Computed values

ordered Ga0.2Al0.8Sb (R3m, No. 160) by PET-OMAD-S+D3(BJ) (machine-learned potential) => bulk modulus 56 GPa
AuRu (P-3m1, No. 164) by HSE06 => elastic Debye temperature 274.6 K
Ni2Nb2GeSi (P4mm, No. 99) by MACE-MPA-0 (machine-learned potential) => shear modulus (Hill average) 83.77 GPa, Young's modulus (Hill average) 219.5 GPa, elastic constant C11 255.7 GPa, elastic constant C12 177.0 GPa, elastic constant C13 141.4 GPa, elastic constant C33 303.0 GPa
ordered As2Se1.5Te1.5 (Cm, No. 8), -3% (100) biaxial strain, out-of-plane dimension fixed by HSE06+D3(BJ) => calculated smallest direct gap 0.728 eV
NiAgP (I4/mmm, No. 139) by PET-OMat-S (machine-learned potential) => shear modulus (Hill average) 11.68 GPa, Young's modulus (Hill average) 33.84 GPa, elastic constant C11 158.2 GPa, elastic constant C12 66.18 GPa, elastic constant C13 95.05 GPa, elastic constant C33 173.5 GPa
Al4LaY (F-43m) by mBEEF => volume 21.1 Å³ per atom
MoMgN2 (P63/mmc, No. 194) by AM05 => volume 9.7 Å³ per atom [measured: volume 9.68 Å³/atom (298 K, diffraction)]
ordered Sn0.375Si0.625 (I-42m, No. 121) by r²SCAN => lowest optical phonon at the zone centre (negative if imaginary) 81.69 cm⁻¹
Al2InP2Sb (Imm2, No. 44) by HSE06 => volume 24.8 Å³ per atom
AlB3N4 (P-4m2, No. 115), +1.5% axial strain in the [110] direction by HSE06 => calculated band gap 4.69 eV
SnLa4Se3 (I4/mmm, No. 139), +1.6% [100] uniaxial strain, lateral dimensions fixed by SG4 => density of states within about 0.2 eV of the Fermi level 0.445 states/eV per atom, energy relative to the unstrained cell 3.591 meV/atom, uniaxial stress, positive in tension 2.456 GPa
BeMgGe2P4 (I-4, No. 82), -2.4% (001) biaxial strain by r²SCAN => lattice constant a 5.297 Å, lattice constant c 10.94 Å, density 3.272 g/cm³, mean distance to the nearest neighbour 2.254 Å, shortest distance from Ge to its first shell of neighbours 2.320 Å, longest distance from Ge to its first shell of neighbours 2.336 Å